Computed values

In the lab, unstrained LiMnPO4 (Pnma) shows a volume of 10.81 Å³/atom (diffraction). PET-OMat-S (machine-learned potential) predicts that LiMnPO4 in Pnma (-1.5% uniaxial strain along [001]) (remark: not the ground state) has a cell volume per atom of 11.1 Å³/atom.
When unstrained O2Si (P41212) is measured, the volume is 14.27 Å³/atom (296 K, diffraction). Tersoff (force field) gives low cristobalite (O₂Si) (ε_[001] = -1%, uniaxial) a cell volume per atom of 15.2 Å³/atom.
DFT-PBEsol predicts that HfO₆SnSr₂ in I4/m, no. 87 ((001)-plane biaxial strain: -0.5%) has a cell volume per atom of 13.3 Å³/atom.
DFT (LDA) predicts that ordered AlTe₀.₅Se₀.₅ in P3m1, no. 156 has a cell volume per atom of 26.6 Å³/atom.
DFT-PBE predicts that Ba₂O₆PbTi in P4/mmm, no. 123 has a cell volume per atom of 14.7 Å³/atom.
In the lab, ScAlO3 (Pnma) shows a volume of 9.30 Å³/atom (283 K, diffraction). rigid-ion Morse (force field) gives ScAlO3 in Pm-3m a cell volume per atom of 10.0 Å³/atom.
DFT-PBE gives GeMnNiRh in F4̄3m, no. 216 a cell volume per atom of 13.3 Å³/atom.
PET-OMat-S (machine-learned potential) gives NaO₂SV in P4/mmm, no. 123 a cell volume per atom of 13.7 Å³/atom.
PET-OMat-S (machine-learned potential) predicts that Hf4CN3 in Pmmm (at 3 GPa) has a cell volume per atom of 11.7 Å³/atom.
DFT-PBE predicts that C₄Ni₄Pr in P4₂/n, no. 86 has a cell volume per atom of 10.6 Å³/atom.
SevenNet-0 (machine-learned potential) predicts that BC₂GaLi₂ in P6̄m2, no. 187 has a cell volume per atom of 9.7 Å³/atom.
DFT-PBE predicts that ordered Cd₀.₂Zn₀.₈Te in I4̄m2, no. 119 ((001)-plane biaxial strain: +1%) has a cell volume per atom of 31.1 Å³/atom.
PET-OMat-S (machine-learned potential) predicts that Al₃As₂P in C222, no. 21 has a cell volume per atom of 22.6 Å³/atom.
DFT-r2SCAN gives Heusler Co₂GaMn a cell volume per atom of 11.4 Å³/atom.
PET-OMat-S (machine-learned potential) predicts that Fe2Mn2Ni in I4mm (remark: not the ground state) has a cell volume per atom of 11.5 Å³/atom.
DFT (LDA) gives Li3Ag3H5Br in P3m1 a cell volume per atom of 11.0 Å³/atom.